Simulation summary

With mBJ, we obtain for cubic TaMnCoAl [F-43m, cubic] a calculated band gap of 0.59 eV. Calculations on TaSi3C4 [R3m] with PET-OMAD-S (machine-learned potential) yield a formation energy of -0.08 eV/atom. Experiment gives Cd0.5Zn0.5S0.5Se0.5 (wurtzite, P63mc) a band gap of 2.43 eV (film, 300 K, optical transmission). With DFT-PBEsol, we obtain for monoclinic ZnCdSSe [Cm, monoclinic] ((001) biaxial strain, ε = -0.5%) a calculated smallest direct gap of 1.016 eV. Calculations on orthorhombic Cu2SiS3 [Cmc21, orthorhombic] (+1% axial strain in the [100] direction) with DFT-r2SCAN yield a static dielectric constant of 9.6. Calculations on NaAg2BiBr4Cl2 [P1] with DFT-PBEsol yield a mean electronic relative permittivity of 4.730 and a long-wavelength refractive index (mean over directions) of 2.175. Calculations on tetragonal CoNi5 [P4/mmm, tetragonal] (ε = +1.6% along [110], all other strain components zero) with MEAM (force field) (remark: without LO-TO splitting) yield a highest zone-center phonon frequency of 311 cm-1. Calculations on orthorhombic Zr2AgAl [Pmm2, orthorhombic] with DFT-PBEsol yield a bulk modulus of 114 GPa. Calculations on SrBi2O6 [P-31m] (+1.5% biaxial strain in the (10-10) plane) with DFT-r2SCAN yield a lowest optical phonon at the zone centre (negative if imaginary) of 85.13 cm⁻¹. With rVV10, we obtain for AgH2N [P-421m] a formation energy of 0.20 eV/atom. Calculations on WNi3Ga2 [P4/mmm] with PET-OMat-S (machine-learned potential) yield an elastic constant C44 of 102.8 GPa, a Poisson's ratio (Hill average) of 0.380, a longitudinal speed of sound in a polycrystal of 4.691 km/s, a transverse speed of sound in a polycrystal of 2.067 km/s and an elastic Debye temperature of 298.2 K. Calculations on tetragonal BaZn2SiSn [I4mm, tetragonal] (keeping the BaZn2AlSn lattice) with DFT-HSE06 yield a density of states within about 0.2 eV of the Fermi level of 0.143 states/eV per atom. With DFT-HSE06, we obtain for tetragonal BaLa2Cu [P4mm, tetragonal] a calculated band gap of 0.00 eV. Calculations on tetragonal InAl2P2As [I-4m2, tetragonal] with r²SCAN+D4 yield a volume of 22.7 Å³/atom. With PET-MAD-S 1.6 (machine-learned potential), we obtain for AgInTe2O8 [C2/m] (remark: doubtful: it relaxed to a cell whose proportions differ from the given one's by over 8%) a lowest optical phonon at the zone centre (negative if imaginary) of 57.27 cm⁻¹. With SevenNet-l3i5+D3(BJ) (machine-learned potential), we obtain for tetragonal PbTa2O6 [P4/mmm, tetragonal] (+1.5% axial strain in the [001] direction) a volume of 14.2 Å³/atom. With PET-MAD-S 1.6 (machine-learned potential), we obtain for Sc3As2S [Immm] a shear modulus (Hill average) of 58.66 GPa, a Young's modulus (Hill average) of 143.2 GPa, a Poisson's ratio (Hill average) of 0.221, a longitudinal speed of sound in a polycrystal of 6.051 km/s, a transverse speed of sound in a polycrystal of 3.623 km/s and an elastic Debye temperature of 442.5 K. Calculations on rhombohedral Nb2V3Al [R-3m, rhombohedral] ((11-20) biaxial strain, ε = +2.4%) with DFT-r2SCAN yield a lattice constant a of 4.965 Å, a lattice constant c of 13.45 Å, a density of 6.507 g/cm³, a mean distance to the nearest neighbour of 2.606 Å, a shortest distance from Nb to its first shell of neighbours of 2.863 Å and a longest distance from Nb to its first shell of neighbours of 3.351 Å. Calculations on trigonal Zn6S3Se2Te [P3m1, trigonal] ((0001) biaxial strain, ε = +0.75%) with SevenNet-l3i5+D3(BJ) (machine-learned potential) yield an energy relative to the unstrained cell of 0.853 meV/atom and a mean in-plane stress, positive in tension of 0.817 GPa. With N12, we obtain for monoclinic Ag2Te2S [C2/m, monoclinic] a formation energy of 0.06 eV/atom. With DFT-r2SCAN, we obtain for orthorhombic Ba2MgAs2 [Cmc21, orthorhombic] a mean electronic relative permittivity of 7.987 and a long-wavelength refractive index (mean over directions) of 2.826. With DFT-HSE06, we obtain for orthorhombic NaYSeTe [I212121, orthorhombic] ((001) biaxial strain, ε = -1.6%) a calculated band gap of 3.22 eV. With HISS+SOC, we obtain for Ca2AuAg [P4/mmm] a calculated band gap of 0.00 eV. Calculations on rhombohedral Al4GaPAs4 [R3m, rhombohedral] with PET-MAD-S 1.6 (machine-learned potential) yield a lowest optical phonon at the zone centre (negative if imaginary) of 49.43 cm⁻¹. With BLYP, we obtain for orthorhombic Ca2AgPtIn4 [Amm2, orthorhombic] a density of states within about 0.4 eV of the Fermi level of 0.404 states/eV per atom. Calculations on BiSbTe2S [P2/m] with MACE-MPA-0+D3(BJ) (machine-learned potential) yield a formation energy of -0.28 eV/atom. Calculations on orthorhombic LiPr2O3H [Immm, orthorhombic] with MACE-MPA-0 (machine-learned potential) yield a volume of 12.1 Å³/atom. Calculations on TiCu2Ir [P4mm] (on the lattice of TiCu2Al) with DFT-r2SCAN yield a density of states within about 0.2 eV of the Fermi level of 0.717 states/eV per atom, a mean Fermi velocity of 3.167 10⁵ m/s, a Drude plasma energy (mean over directions) of 4.189 eV, a Drude plasma energy (in the basal plane) of 4.009 eV, a Drude plasma energy (along c) of 4.528 eV and a resistivity times mean free path, ρλ (mean over directions) of 10.80 10⁻¹⁶ Ω m². With DFT (LDA), we obtain for monoclinic Sr6As3ICl2 [C2/m, monoclinic] (remark: doubtful: it includes the strain energy of another functional's geometry) an energy of mixing from Sr2AsCl and Sr2AsI in the R-3m structure of 17.71 meV/atom. Calculations on tetragonal RbBrF [I4/mmm, tetragonal] with optB88-vdW yield a volume of 26.5 Å³/atom. With PET-OMAD-S+D3(BJ) (machine-learned potential), we obtain for monoclinic Sb2S2Te [Cm, monoclinic] a highest zone-centre vibration of the computed cell of 245.0 cm⁻¹. With DFT-r2SCAN, we obtain for rhombohedral Sc2OSeF2 [R-3m, rhombohedral] a volume of 13.2 Å³/atom. With DFT-PBEsol, we obtain for trigonal HfSn2C3 [P3m1, trigonal] a volume of 15.8 Å³/atom.